Formula	Space group	Case	experiment	Method	Remark	Result
ScTa2Al4	I4/mmm	-	-	r²SCAN	-	electronic DOS in a window of about ±0.2 eV centered on the Fermi energy 0.366 states/eV per atom
barium cuprate	P4/nmm, tetragonal	-	-	SevenNet-l3i5 (machine-learned potential)	-	heat of formation -1.5 eV atom⁻¹
Ti2TaSn	P4_2/mmc, tetragonal	-	-	PET-OMat-S (machine-learned potential)	-	heat of formation -0.2 eV atom⁻¹
Ca2Ru3O8	C2/m, monoclinic	-	-	MACE-MPA-0 (machine-learned potential)	-	V/N 13 Å3/atom
hexagonal zinc telluride	P6_3mc, hexagonal	(10-10) biaxial strain, ε = -2.4%	unstrained ZnTe (P63mc): volume = 27.59 Å³/atom (diffraction)	HSE	-	V/N 28 Å3/atom
Ba2LaRuO6	R-3, rhombohedral	-1.6% uniaxial strain parallel to [1-100]	unstrained Ba2LaRuO6 (P-1): volume = 15.59 Å³/atom (diffraction)	r²SCAN	-	V/N 16 Å3/atom
Zr3PbC	Cmcm, orthorhombic	(010) biaxial strain, ε = +0.8%	-	PET-OMat-S (machine-learned potential)	-	V/N 20 Å3/atom
Cu2In3Si2	C2/m	-	-	GGA-PBEsol	-	heat of formation 0.2 eV atom⁻¹
calcium nitride chloride	R-3m, rhombohedral	-	-	GGA-PBEsol	without LO-TO splitting	highest phonon wavenumber at q = 0 (without LO–TO splitting) 431 cm^-1
Ta5CoSi2	P-4m2	-	-	M06-SX	-	theoretical band gap 0.0 eV
Fe5RuPd4	Cmmm, orthorhombic	-	-	GGA-PBEsol	-	electronic DOS in a window of about ±0.2 eV centered on the Fermi energy 0.957 states/eV per atom; spin polarization near the Fermi level -9.94 %; maximum local spin moment 2.869 μB
Ir3TiAl4	P2/m, monoclinic	-	-	r²SCAN	-	mean distance d_avg of the 12 nearest atoms from the Ti site 2.799 angstrom
Ti3Ta7	C2/m	-	-	PET-MAD-S 1.6 (machine-learned potential)	-	V/N 18 Å3/atom
HfCoSi	Pnma, orthorhombic	+2.4% biaxial strain in (001), no Poisson relaxation	-	GGA-PBEsol	-	electronic DOS in a window of about ±0.4 eV centered on the Fermi energy 0.702 states/eV per atom; strain energy E_s 20.31 meV/atom; average in-plane stress (σ_xx + σ_yy)/2 (tensile > 0) 9.245 GPa
cubic SrSnO3	Pm-3m	+1.5% biaxial strain in the (111) plane	-	HSE03	-	electron effective mass 0.22 m₀
ZrNb3N4	Pm-3m	-	-	r²SCAN	-	theoretical band gap 0.0 eV
Cu2PtNiAl4	Imma, orthorhombic	-	-	r²SCAN+rVV10	-	electronic DOS in a window of about ±0.4 eV centered on the Fermi energy 0.234 states/eV per atom; energy difference ΔE with respect to the P4/mmm ordered configuration -5.855 meV/atom
C14H24N2NiO15P4	C2/c, monoclinic	under 1.5 GPa	-	PBEsol+SOC	-	net spin moment 0.0 μB/atom
WNbS4	P-6m2, hexagonal	-	-	r²SCAN+D3(BJ)	-	heat of formation -1.1 eV atom⁻¹
Mn3Cu2Cd3	Immm, orthorhombic	-	-	r²SCAN	-	V/N 16 Å3/atom
Ag2CoSiTe4	I-4, tetragonal	-	-	HSE	not the ground state	maximum local spin moment 2.516 μB
VSiO2	R-3m	-	-	RPA@r²SCAN	-	heat of formation -1.8 eV atom⁻¹
W6PtRh	P4/mmm	at 4.5 GPa	-	vdW-DF3-opt1	-	theoretical band gap 0.0 eV
Ta2Ni	I4/mmm	on the lattice of Ta2Pt	-	PET-OMat-S (machine-learned potential)	-	single-crystal elastic constant C11 184.7 GPa; single-crystal elastic constant C12 114.2 GPa; single-crystal elastic constant C13 109.4 GPa; single-crystal elastic constant C33 154.6 GPa; single-crystal elastic constant C44 45.92 GPa
Sc6FeAg2	Amm2	-0.8% biaxial strain in the (010) plane	-	DFT-LDA	-	theoretical band gap 0.0 eV
Li2InNiF8	Cmmm, orthorhombic	under 6 GPa	-	HSE	-	net spin moment 0.1 μB/atom
C8H6I4	P-1, triclinic	-	-	DFT-LDA	doubtful	electron effective mass 4.96 m₀
CuAgIrBr6	R3	+1.2% biaxial strain in the (0001) plane	-	optPBE-vdW	doubtful: the smearing may have much effect on the result	spin polarization near the Fermi level -38.04 %; maximum local spin moment 0.296 μB
W2VCo2Si4	P3m1, trigonal	-	-	r²SCAN	-	calculated density 8.310 g/cm3; avg. NN distance r_NN 2.358 angstrom; unit cell dimension a 3.954 angstrom; lattice constant c 9.574 angstrom; mean distance d_avg of the 8 nearest atoms from the V site 2.443 angstrom
Ti5Ir3	Im-3m, cubic	-	-	GGA-PBEsol	-	bulk modulus K 214 GPa
Ir2Co2NiAl5	C2/m, monoclinic	-	-	GGA-PBEsol	-	mean distance d_avg of the 14 nearest atoms from the Ni site 2.683 angstrom
CsCl-type MnRh	-	-	-	r²SCAN	-	refractive index at 193 nm 0.846